DFT results

CO$_{2}$ (#182) was studied in WC, where its volume per atom equals 8.8 Å^3/atom. Measurements on CO2 (Pa-3) find a volume of 14.82 Å³/atom (150 K, diffraction). CsNaBr2 (P4/nmm) was studied in N12-SX, where its computed direct band gap equals 5.173 eV. ordered GeSe$_{0.25}$Te$_{0.75}$ (#8) was studied in r²SCAN-L (remark: doubtful: it includes the strain energy of another functional's geometry), where its E$_{f}$ equals -0.08 eV atom⁻¹. Within DFT (r2SCAN), CaPb$_{2}$Hf$_{3}$O$_{9}$ (calcium lead hafnium oxide) (#65) (under 3 GPa pressure) is found to have a computed direct band gap of 3.647 eV.